Calculated properties

We ran DFT-HSE06 on tetragonal Ba2SrCaCu (#123) and found that its near-Fermi-level density of states (DOS, window half-width ≈ 0.2 eV) is 0.907 states/eV per atom.

We ran DFT (LDA) on tetragonal TiPtNiZn (#119) (uniaxially strained by -2.25% along [100]) and found that its Fermi velocity averaged over the Fermi surface is 1.566 10⁵ m/s, its energy relative to the unstrained structure is 1.406 meV atom⁻¹ and its axial stress under uniaxial loading (tensile positive) is -1.554 GPa.

We ran HISS on VPbO2 (R-3m) and found that its cell volume per atom is 14 A^3/atom.

We ran DFT-PBEsol on tetragonal ordered Sr0.25Ca0.75S (#123) (remark: without LO-TO splitting) and found that its ω_max(Γ) is 285 cm⁻¹.

We ran DFT-PBEsol on ferroelectric LiTaO3 (R3c) and found that its theoretical energy band gap is 3.8 eV. Experimentally, it has a band gap of 4.8 eV (powder, UV-vis diffuse reflectance).

When B20 PdAl is calculated with DFT-PBEsol, the cell volume per atom is 14 A^3/atom.

When monoclinic HfTeS4 (#12) is calculated with HSE06+D3, the softest optical mode frequency at q = 0 (negative if unstable) is -55.15 cm⁻¹.

When PbGe4SiN8 (R3m) is calculated with DFT-HSE06, the theoretical energy band gap is 2.0 eV.

When K4SSe (P4/mmm) is calculated with mBEEF (remark: doubtful), the hole effective mass (harmonic mean over directions) is 3.592 m₀.

We ran DFT-r2SCAN on PdAuIn2 (P-3m1) (+3% biaxial strain in the (0001) plane) and found that its softest optical mode frequency at q = 0 (negative if unstable) is 73.09 cm⁻¹.

When Sn2S3Te (P-3m1) (+1% biaxial strain in the (0001) plane) is calculated with rVV10, the energy relative to the unstrained structure is 1.609 meV atom⁻¹ and the mean in-plane normal stress in the tension-positive convention is 0.967 GPa.

We ran DFT-r2SCAN on tetragonal Ga2S2Te (#109) (-0.75% equibiaxial strain in (110)) and found that its softest optical mode frequency at q = 0 (negative if unstable) is 53.36 cm⁻¹, its relative permittivity ε_r (electronic contribution, averaged over directions) is 5.894 and its isotropically averaged refractive index n(λ → ∞) is 2.428.

When rhombohedral Ti2SiO (#160) is calculated with PBEsol+DMFT, the maximum PM-phase persistent d-shell moment is 0.205 μB, the max. d-shell μ_inst is 1.595 μB and the QP mass enhancement is 1.227.

We ran DFT-HSE06 on trigonal LaTiNi2Ge2 (#164) and found that its ΔE_f is -0.8 eV/atom.

We ran DFT-PBEsol on orthorhombic CuAl (#59) and found that its crystal density is 5.689 g/cc, its average nearest-neighbour interatomic distance is 2.503 angstrom, its lattice constant a is 2.809 angstrom, its b is 3.658 angstrom, its c-axis length is 5.142 angstrom and its ⟨d_NN⟩ (Cu site, 12-fold coordination) is 2.648 angstrom. In experiments on CuAl (body-centered orthorhombic), the density is 5.13 g/cm³.

When hexagonal HfMnGe (#189) is calculated with HSE12s, the net magnetization is 1.0 μB/atom.